Simulation summary

Crystal & Space group & System & Method & Remark & Result & measured \\
\hline
montroydite (mercuric oxide) & - & - & B1WC & - & computed widest gap near the Fermi level 2.402 eV; computed gap between filled and empty levels 2.402 eV & band gap 1.9 eV (powder) \\
(110)-oriented TiAuAl surface & I4mm, #107 & slab thickness = 10.4 Å & AM05 & - & density of states within about 0.2 eV of the Fermi level 0.790 states/eV per atom & - \\
(112̄0)-oriented La₂CoSi surface & R3m, #160 & slab thickness = 8.1 Å & DFT (PBEsol) & - & density of states within about 0.2 eV of the Fermi level 1.020 states/eV per atom & - \\
Ga₆AsSb₅ & C2, #5 & Si_Ga center (next to 4 Sb), 1 out of 24 & r2SCAN meta-GGA & - & computed widest gap near the Fermi level 0.283 eV; computed gap between filled and empty levels 0.000 eV & - \\
(010)-oriented BaSnS₃ surface & Pnma, #62 & slab thickness = 5.9 Å & r2SCAN+D3(BJ) & - & ionization energy 5.80 eV & - \\
(112̄0)-oriented RuCo₂Ni surface & R3m, #160 & slab thickness = 5.1 Å & DFT (PBEsol) & - & mean distance to the nearest neighbour 2.363 Å; distance between the film's outermost nuclei 3.673 Å; shortest distance between two atoms 2.320 Å & - \\
Mg₆S₄TeSe & P1, #1 & - & HSEsol & - & computed band gap 3.33 eV & - \\
HfTi₂VN₄ & P4mm, #99 & neutral vanadium on the Hf site, 32-atom supercell, elemental reference states & HSE06 hybrid DFT & doubtful: it includes the strain energy of another functional's geometry & defect formation energy -2.40 eV & - \\
BaMg2P2O8 & P-3 & - & BEEF-vdW & doubtful & hole mass (harmonic mean over directions) 7.224 m_e & - \\
(110)-oriented Nb₂Mo₂CN₃ surface & P2/m, #10 & slab thickness = 10.2 Å & HSEsol & - & computed band gap 0.00 eV & - \\
Zr4ZnGa & P4/mcc & (101) surface, 8.2 Å film & r2SCAN+SOC & - & work function 3.56 eV & - \\
UPt & R-3m & (11-20) surface, 7.1 Å film & PBEsol+SOC & - & net moment 0.67 μB/atom & - \\